First-principles data

formula	symmetry	case	lab value	theory	remark	result
CaNaAsO4	Pnma, orthorhombic	(001) in-plane biaxial strain of +3%	CaNaAsO4 (Pnma): a = 11.486, b = 6.662, c = 5.241 Å (173 K, diffraction, on the paper's own axes)	GGA-PBE	-	a-axis lattice constant 11.95 Å; cell length b 6.929 Å; c-axis lattice parameter 5.191 Å; volumetric mass density 3.120 g/cm³; ⟨dNN⟩ 1.915 Å; shortest O–neighbor distance in the first coordination shell 1.703 Å
Zn5MgS6	Cm, monoclinic	uniaxial [001] strain of +3%	-	HSE06@PBE	-	calculated lowest direct bandgap 3.208 eV
Ti2ZrSr3O9	P4/mmm, tetragonal	-	-	GGA-PBE	-	calculated lowest direct bandgap 2.093 eV
MoSiC2	P-4m2, tetragonal	-	-	PET-OMat-S (machine-learned potential)	-	lowest Γ-point phonon frequency excluding acoustic modes (imaginary reported as negative) 213.5 1/cm
Se	P3121, trigonal	-	C13 26.2 GPa (hexagonal, single crystal, 300 K), C33 76.1 GPa (trigonal, single crystal, 298 K), C44 14.9 GPa (hexagonal, single crystal, 300 K), Poisson's ratio 0.27 (from measured elastic constants, ultrasonic), longitudinal speed of sound 3350 m/s (293 K); Se (amorphous): transverse speed of sound 0.96 km/s (290 K)	r²SCAN	doubtful: it relaxed to a cell whose proportions differ from the given one's by over 8%	C13 14.16 GPa; C33 81.68 GPa; C44 14.69 GPa; VRH Poisson's ratio 0.269; aggregate compressional wave velocity VP 2.344 km/s; transverse sound velocity vt of the polycrystalline aggregate 1.317 km/s
Pb5Ge3Si2	Cm, monoclinic	-	-	GGA-PBE	-	average distance from the Pb site to its 4 nearest neighbors 2.811 Å
MgZnF4	Cmmm	-2.25% biaxial strain in the (001) plane	-	DFT-LDA	-	a-axis lattice constant 6.336 Å; cell length b 6.366 Å; c-axis lattice parameter 3.117 Å; volumetric mass density 4.377 g/cm³; ⟨dNN⟩ 1.931 Å; shortest Mg–neighbor distance in the first coordination shell 1.913 Å
WCuSr2O6	Fm-3m, cubic	-	WCuSr2O6 (I4/m): ordered moment 0.57 μB (for Cu, at 3 K, by neutron diffraction, on a powder)	GGA-PBEsol	-	electronic density of states near the Fermi level (within about 0.2 eV) 0.194 states/eV per atom; spin polarisation in the vicinity of the Fermi level -90.42 %; largest single-site spin moment (m_max) 0.633 Bohr magnetons
BiGaO3	P63/mmc	at 3 GPa	-	GGA-PBE	-	calculated lowest direct bandgap 1.797 eV
CuCoTi2	P4/mmm, tetragonal	(100) in-plane biaxial strain of +0.5%	-	DFT-LDA	doubtful	total magnetic moment per atom 0.00 μB/atom
CdPbSeTe	R3m, rhombohedral	uniaxial [0001] strain of -0.8%	-	GGA-PBEsol	-	strain energy per atom 0.244 meV/atom; stress along the uniaxial loading direction (positive for tension) -0.350 GPa
HFeO2	Cmcm, orthorhombic	initialized in the C2/m phase	HFeO2 (α (goethite), Pnma): ordered moment 4 μB (for Fe)	GGA-PBEsol	-	electronic density of states near the Fermi level (within about 0.2 eV) 0.645 states/eV per atom; spin polarisation in the vicinity of the Fermi level -16.92 %; largest single-site spin moment (m_max) 3.265 Bohr magnetons; relative energy vs. the Pnma polymorph 93.10 meV/atom
NaCl-type SnSe	-	-	volume 27.27 Å³/atom (diffraction)	DFT-LDA	-	V/N 26.2 Å³/atom
Gd2GeSi	Amm2, orthorhombic	-	-	GGA-PBEsol	-	a-axis lattice constant 3.884 Å; cell length b 4.270 Å; c-axis lattice parameter 10.64 Å; volumetric mass density 7.813 g/cm³; ⟨dNN⟩ 2.759 Å; shortest Si–neighbor distance in the first coordination shell 2.556 Å
Ge3Si7	R3m, rhombohedral	-	-	GGA-PBE	-	formation enthalpy 0.02 eV atom⁻¹
SnCd2	P63/mmc, hexagonal	6 GPa	-	GGA-PBEsol	-	V/N 21.7 Å³/atom
Li2V3TeO8	P63mc	-	-	PBE+U	-	a-axis lattice constant 5.962 Å; c-axis lattice parameter 10.19 Å
MoWS3Se	P3m1, trigonal	-	-	optB88-vdW	-	effective mass of electrons 0.63 m0
In4Ga4P5As3	Cm	-	-	PBE+D3(BJ)	-	hole effective mass mh* harmonically averaged over directions 0.106 m0
GaN	-	-	volume 11.52 Å³/atom (diffraction)	SCAN	-	V/N 11.4 Å³/atom
Ta4HfC5	C2/m, monoclinic	[010]–[001] shear strain: +3%	-	LAK	-	electronic density of states near the Fermi level (within about 0.2 eV) 0.256 states/eV per atom; strain energy per atom 8.184 meV/atom; tangential stress 7.563 GPa
CoNi4Si10	R-3m	-	-	GGA-PBE	doubtful: it includes the strain energy of another functional's geometry	formation enthalpy -0.37 eV atom⁻¹
AlGa4In3Se8	P3m1, trigonal	+2% uniaxial deformation along [1-100], cell otherwise fixed	-	PBE+D3(BJ)	-	effective mass of electrons 0.09 m0
Ga6P4SbAs	Pm, monoclinic	(001) in-plane biaxial strain of -1.2%	-	GGA-PBEsol	-	a-axis lattice constant 6.759 Å; cell length b 3.901 Å; c-axis lattice parameter 9.722 Å; volumetric mass density 4.787 g/cm³; ⟨dNN⟩ 2.367 Å; shortest Sb–neighbor distance in the first coordination shell 2.530 Å